- lithium orthotantalate (space group Pmn2<sub>1</sub>), at 5 gigapascals: PBEsol hole effective mass m<sub>h</sub>* harmonically averaged over directions 2.056 m_0
- L12 VRh<sub>3</sub>, (001) plane strained biaxially by -1.6%: r2SCAN+rVV10 (remark: doubtful: the average over energy may be far from the value at the Fermi level itself, and can even change the other way) D(E) averaged from about 0.2 eV below to about 0.2 eV above E<sub>F</sub> 0.545 states/eV per atom
- C<sub>13</sub>H<sub>11</sub>Br<sub>2</sub>N<sub>2</sub>Sb (space group Cm), (001) plane strained biaxially by -0.8%: HSE06 volume 15 Å^3/atom; vs measured: unstrained C13H11Br2N2Sb (Cm): volume = 12.23 Å³/atom (120 K, diffraction)
- AgAu (space group Pmma): MACE-MPA-0 (machine-learned potential) enthalpy of formation -0.1 eV/atom; vs measured: Ag0.5Au0.5 (alloy, Fm-3m): formation enthalpy = -0.95 kcal/mol, or -0.0412 eV/atom (solid solution)
- SrCa<sub>2</sub>WN<sub>4</sub> (space group Pmn2<sub>1</sub>): PET-MAD-S 1.6 (machine-learned potential) bulk elastic modulus 85 GPa
- Ba<sub>2</sub>TaO<sub>4</sub> (space group I4/mmm), uniaxial strain ε = +1.6% along [001]: PBEsol D(E) averaged from about 0.2 eV below to about 0.2 eV above E<sub>F</sub> 0.318 states/eV per atom, E(ε) − E(0) 2.172 meV/atom, uniaxial stress (tension positive) 2.485 GPa
- W<sub>7</sub>Ni (space group Im-3m): LDA D(E) averaged from about 0.2 eV below to about 0.2 eV above E<sub>F</sub> 0.670 states/eV per atom
- Al<sub>4</sub>W<sub>5</sub> (space group P-3m1): r2SCAN volume 15 Å^3/atom
- Mn<sub>2</sub>Ge (space group P6<sub>3</sub>/mmc), (0001) plane strained biaxially by +2.25%: CHGNet 0.3.0 (machine-learned potential) E(ε) − E(0) 9.478 meV/atom, half-trace of the in-plane stress tensor (compression negative) 5.687 GPa
- ThSnTe3 (space group P21/m): r2SCAN volume 35 Å^3/atom
- Sr2LiAuP2 (space group Pmm2): PET-MAD-S 1.6 (machine-learned potential) bulk elastic modulus 53 GPa
- InGa<sub>4</sub>Al<sub>2</sub>P<sub>7</sub> (space group R3m): SevenNet-0 (machine-learned potential) elastic stiffness constant C<sub>44</sub> 25.17 GPa, VRH Poisson's ratio 0.326, empirically predicted hardness H<sub>V</sub> 4.330 GPa, aggregate compressional wave velocity V<sub>P</sub> 5.512 km s⁻¹, aggregate shear-wave velocity V<sub>S</sub> 2.803 km s⁻¹, θ<sub>D</sub> from elastic constants 335.8 K